First-principles data

[r²SCAN] PdTh2 (I4/mcm): average volume per atom = 26.6 Å3/atom; vs experimental value: volume 26.55 Å³/atom (diffraction)
[r2SCAN+U] NiO8P2Sr (C2/m): average volume per atom = 11.9 Å3/atom
[r²SCAN] Mo2Fe3Ge (R-3m): average volume per atom = 13.2 Å3/atom
[r2SCAN+rVV10] Er2SiBr2 (P-3m1): average volume per atom = 27.6 Å3/atom
[r2SCAN+U] CrF3 (Pm-3m): average volume per atom = 13.8 Å3/atom
[r²SCAN] Ag4Sb (I4/m): average volume per atom = 19.0 Å3/atom
[r²SCAN] Ir8PdZnB6 (Pmmm): average volume per atom = 11.6 Å3/atom
[r²SCAN] Ir3Sc2Si (R-3m): average volume per atom = 15.9 Å3/atom